Calculated properties

crystal & space group & theory & result & measured \\
\hline
KTeO3F & P2_1/c, #14 & HSE06 & calculated direct band gap 4.45 eV; calculated band gap including spin-orbit coupling 4.44 eV & - \\
GeAs & P6_3/mmc, #194 & HSE06 & calculated direct band gap 1.24 eV; calculated band gap including spin-orbit coupling 0.57 eV & GeAs (monoclinic layered, C2/m): band gap 0.8 eV (single crystal, 77 K, scanning tunnelling spectroscopy) \\
Y2FeTiO6 & P21/c & HSE06 & calculated direct band gap 2.60 eV; calculated band gap including spin-orbit coupling 2.45 eV & - \\
ZnCd5O6 & C2/m, #12 & HSE06 & calculated direct band gap 1.07 eV & - \\
CaSrBa2Li2Si2N6 & Cc, #9 & r2SCAN & calculated direct band gap 2.31 eV & - \\
AlGaO3 & Pna2_1, #33 & HSE06 & calculated direct band gap 5.45 eV & AlGaO3 (alloy, R-3c): band gap 6.45 eV (film, XPS energy-loss onset) \\
orthorhombic antiperovskite Sr3SiO & - & HSE06 & calculated direct band gap 0.70 eV; calculated band gap including spin-orbit coupling 0.70 eV & band gap 0.84 eV (powder, diffuse reflectance) \\
Th5Ni2Sb4Te4 & I-4 & HSE06 & calculated direct band gap 0.42 eV; calculated band gap including spin-orbit coupling 0.27 eV & - \\
Al7Si4As7 & P3m1, #156 & HSE06 & calculated direct band gap 1.47 eV; calculated band gap including spin-orbit coupling 1.13 eV & - \\
V2O5 & P4/n, #85 & r2SCAN & calculated direct band gap 1.51 eV & V2O5 (Pmmn): smallest direct gap 2.3 eV (powder, diffuse reflectance) \\
BeNaN & Cmce, #64 & r²SCANh & calculated direct band gap 2.46 eV; mass density 2.38 g/cm³; E_compound − E_competing phases -45 meV per atom & - \\
SnGeO2F4 & P-1 & HSE06 & calculated direct band gap 4.26 eV; calculated band gap including spin-orbit coupling 4.16 eV; mass density 4.97 g/cm³; E_compound − E_competing phases 70 meV per atom & - \\